With HSE03, we obtain for GaBP2 [R3m] (+3% uniaxial strain along [1-100], other dimensions held) a calculated smallest direct gap of 1.597 eV.

With DFT-HSE06, we obtain for monoclinic Rb₂GeSeTe [#11] a calculated smallest direct gap of 1.623 eV.

With DSH, we obtain for W5S6Se4 [Cm] a calculated smallest direct gap of 2.200 eV.

With DFT-HSE06, we obtain for trigonal Zn₅MgS₂Te₄ [#156] (at 6 GPa) a calculated smallest direct gap of 1.296 eV.

Calculations on trigonal ordered W₀.₅Mo₀.₅Se₁.₂₅Te₀.₇₅ [#156] with r2SCAN+rVV10+SOC yield a calculated smallest direct gap of 0.591 eV.

Calculations on Cs2PtCl2Br2 [Pmm2] (-1% biaxial strain in the (001) plane) with DFT-r2SCAN yield a calculated smallest direct gap of 2.172 eV.

Calculations on tetragonal AlHg₂AgSe₄ [#121] with GW (G0W0 from HSE06) yield a calculated smallest direct gap of 1.151 eV.

With DFT-HSE06, we obtain for orthorhombic WBa₂O₅ [#62] (+1% uniaxial strain along [001]) a calculated smallest direct gap of 4.321 eV. Experimentally, unstrained WBa2O5 (Pnma) has a band gap of 3.9 eV (powder, UV-vis diffuse reflectance).

With DFT-HSE06, we obtain for orthorhombic CdGePAs [#24] a calculated smallest direct gap of 1.085 eV.

With r2SCAN0, we obtain for Si2CGe [I-42d] (-1.5% biaxial strain in the (001) plane) a calculated smallest direct gap of 2.101 eV.

With DFT-HSE06, we obtain for GaAl2B2N5 [Cm] (+1.8% shear strain between [001] and [010]) a calculated smallest direct gap of 4.312 eV, an energy relative to the unstrained cell of 1.633 meV/atom and a shear stress of 3.381 GPa.

Calculations on rhombohedral ordered Zn₀.₂₅Mg₀.₇₅S₀.₇₅Se₀.₂₅ [#160] (+1.5% biaxial strain in the (11-20) plane) with sX-LDA yield a calculated smallest direct gap of 2.647 eV.

With DFT-HSE06, we obtain for wurtzite InSb a calculated smallest direct gap of 0.298 eV. Experimentally, InSb (zincblende, F-43m) has a band gap of 0.18 eV (298 K).

Calculations on orthorhombic ordered Cd₀.₈Hg₀.₂S₀.₈Te₀.₂ [#44] (-2% biaxial strain in the (001) plane) with DD-r2SCANH+SOC yield a calculated smallest direct gap of 1.088 eV.

With DFT-PBEsol, we obtain for Mg3ZnSeTe3 [Cm] (-0.75% biaxial strain in the (100) plane) a calculated smallest direct gap of 1.553 eV.

Calculations on rhombohedral AuSr₂P [#166] with DFT-HSE06 yield a calculated smallest direct gap of 1.112 eV.

Calculations on Cs2TaSCl5 [I4mm] with TPSS yield a calculated smallest direct gap of 2.505 eV.

With HLE16, we obtain for trigonal ZrTi₂Sr₃O₉ [#164] (+2.4% biaxial strain in the (0001) plane, other dimensions held) a calculated smallest direct gap of 2.139 eV.

Calculations on monoclinic Ba₂P₂O₇ [#12] (on the lattice of Sr2P2O7) with DFT-HSE06 yield a calculated smallest direct gap of 6.747 eV.

Calculations on SiSSe [C2/m] with HSE06+D3(BJ) yield a calculated smallest direct gap of 3.596 eV.

Calculations on rhombohedral AuK₅P₂ [#166] with DFT-HSE06 yield a calculated smallest direct gap of 1.853 eV.

Calculations on monoclinic HfBaP₂O₈ [#12] (-1.5% uniaxial strain along [001]) with DFT-HSE06 yield a calculated smallest direct gap of 6.905 eV.

Calculations on brownmillerite Sr2In2O5 [Ima2] (-2.4% biaxial strain in the (100) plane) with SCAN+rVV10 yield a calculated smallest direct gap of 1.218 eV.

Calculations on chalcopyrite ZnGeP2 [I-42d] with evGW@r2SCAN yield a calculated smallest direct gap of 2.093 eV. Experimentally, ZnGeP2 (I-42d) has a smallest direct gap of 2.37 eV (chalcopyrite, 298 K).

With B3PW91, we obtain for trigonal Sn₃Pb₃S₄Se₂ [#156] (+2% uniaxial strain along [0001], other dimensions held) a calculated smallest direct gap of 1.043 eV.

Calculations on tetragonal ordered Mg₀.₆Hg₀.₄Se [#119] with M05 yield a calculated smallest direct gap of 2.791 eV.

Calculations on orthorhombic ordered Ba₂Si₀.₅Ge₀.₅O₄ [#31] (at 16 GPa) with PBE0-1/3 yield a calculated smallest direct gap of 8.355 eV.

With DFT-HSE06, we obtain for chalcopyrite MgSiN2 [I-42d] (at 5 GPa) a calculated smallest direct gap of 5.032 eV. Experimentally, MgSiN2 (Pna21) has a smallest direct gap of 6.35 eV (film, optical transmittance).

Calculations on InAuI2 [C2/m] (+1% uniaxial strain along [100], other dimensions held) with LMBJ yield a calculated smallest direct gap of 1.469 eV.

With DD-r2SCANH, we obtain for monoclinic ZrHf₂SSe₅ [#8] (+1% biaxial strain in the (001) plane) a calculated smallest direct gap of 2.165 eV.

With DFT (LDA), we obtain for Tl2Na2TiTe4 [C222] a calculated smallest direct gap of 1.387 eV.

Calculations on Li2TlAsSe4 [I-42m] (on the lattice of Li2TlAsS4) with DFT-HSE06 yield a calculated smallest direct gap of 1.339 eV.